Simulation summary

compound	space group	case	functional	remark	result	experiment
monoclinic HgAg2SiSeS3	No. 7	-	DFT (r2SCAN)	-	ε∞ (r2SCAN) 7.06	-
iridarsenite (iridium diarsenide)	-	(100)-oriented surface	DFT (r2SCAN)	-	adsorption energy of the undissociated H2 molecule with the r²SCAN meta-GGA -0.14 eV	-
In2BiSe	I41/amd	(001) surface	r2SCAN+rVV10	-	surface energy 0.41 J m-2	-
Ba3SiS5	Pnma	-	DD-r2SCANH with spin-orbit coupling	-	excess of the smallest direct bandgap over the fundamental bandgap at the DD-r2SCANH level 0.00 eV	-
orthorhombic NdAsTe	No. 62	-	hybrid DFT (HSE06)	4f levels left out	theoretical Eg 0.46 eV	-
Hg4CdGa2Te8	I-4m2	-	hybrid DFT (HSE06)	-	theoretical Eg 0.97 eV	-
tetragonal HgCs2SiTe4(211) surface	No. 121	-	r2SCAN+rVV10	-	surface energy 0.29 J m-2	-
orthorhombic BiTi63	No. 42	-	DFT (r2SCAN)	-	net magnetization 0.00 μB per atom	-
tetragonal Sn6Rh4Sm	No. 121	-	DFT (r2SCAN)	-	volume per atom 21.3 A^3/atom	-
orthorhombic Cu2BaGeTe4(010) surface	No. 40	-	r2SCAN+rVV10	-	surface energy 0.47 J m-2	-
monoclinic WTa11Si24(021) surface	No. 5	-	DFT (r2SCAN)	-	surface energy 2.23 J m-2	-
orthorhombic IrPmSi2	No. 63	-	DFT (r2SCAN)	4f moments left out	net magnetization 0.00 μB per atom	-
rhombohedral Ga31CuSb8As24	No. 160	-	r2SCAN+rVV10	-	shear elastic modulus 37 GPa; Young's modulus of elasticity 94 GPa	-
tetragonal AgRe2Ti3	No. 123	-	DFT (r2SCAN)	-	bulk modulus B 170 GPa	-
CdAs2O6	P-31m	-	r2SCAN+rVV10	-	vertical energy gap from the conduction band edge to the next band up 2.94 eV; smallest energy separation to the next band among states near the valence band maximum 0.00 eV; smallest principal effective mass of holes 1.50 m0; largest principal effective mass of holes 1.79 m0; abs(Ev↑ − Ev↓) 0.00 eV; energy separation to the next band at the valence band maximum 0.19 eV	-
U(C2O4)2·2H2O	C2/c	-	r2SCAN+rVV10	the magnetic order is undecided	maximum magnetic moment on an individual atom 1.75 μB; volume magnetization μ0M 0.12 T; energy change from FM to the most stable non-FM ordering 0.0 meV per magnetic atom	-
tetragonal Bi3Sr7O2	No. 139	-	r2SCAN+rVV10	-	net magnetization 0.00 μB per atom	-
rock-salt strontia	-	-	r2SCAN+rVV10	-	volume per atom 17.0 A^3/atom	volume = 14.99 Å³/atom (diffraction)
Tl2AgNbS4	Fddd	-	r2SCAN+rVV10	-	mass density 5.77 g/cm3; formation energy ΔEcp relative to the most competing phases 11 meV/atom; energy of cohesion 4.06 eV/atom	-
monoclinic silicon(IV) sulfide	No. 14	-	r2SCAN+rVV10	-	ΔHf -0.75 eV/atom	SiS2 (Ibam): formation enthalpy = -250.6 kJ/mol, or -0.8658 eV/atom (298 K)
tetragonal ordered Mg0.6Hg0.4Se	No. 119	-	hybrid DFT (HSE06)	-	theoretical direct gap Eg^dir 1.41 eV	-
orthorhombic Ga2MgSiN4(010) surface	No. 31	-	DFT (PBEsol)	-	surface energy 1.79 J m-2	-
orthorhombic Sm4O4Se3	No. 38	-	r2SCAN+rVV10	-	electron density-of-states effective mass 0.73 m0; m*_DOS,h 1.46 m0; smallest vertical gap to the next band up among states near the conduction band edge 1.36 eV; lightest principal electron mass 0.08 m0; m*e along the heaviest axis 3.99 m0; magnitude of the exchange splitting of the conduction band edge 0.00 eV	-
monoclinic Sb3AsTe6	No. 11	-	DFT (r2SCAN)	-	shear elastic modulus 6 GPa; Young's modulus of elasticity 16 GPa	-
rhombohedral SmRbSe2	No. 166	-	r2SCAN+rVV10	-	volume per atom 31.3 A^3/atom	volume = 31.26 Å³/atom (153 K, diffraction)
Y5NiS4	C2/m	-	r2SCAN+rVV10	-	bulk modulus B 88 GPa	-
monoclinic SbO5P	No. 15	-	DFT (r2SCAN)	-	ε∞ (r2SCAN) 3.05	-
monoclinic W2V2TaSi10(110) surface	No. 5	-	DFT (r2SCAN)	-	surface energy 2.25 J m-2	-
orthorhombic Ag3Li4	No. 71	-	DFT (r2SCAN)	-	theoretical Eg 0.00 eV	-
cubic Rh7Sb	No. 225	-	r2SCAN, from the Fermi surface	-	average unscreened plasma frequency 5.61 eV	-
rhombohedral ordered Hg0.5Cd0.5Te0.5Se0.5	No. 160	-	r2SCAN+rVV10	-	ΔHf -0.40 eV/atom	-
triclinic In32RuAs7P24(011) surface	No. 1	-	r2SCAN+rVV10	-	surface energy 0.78 J m-2	-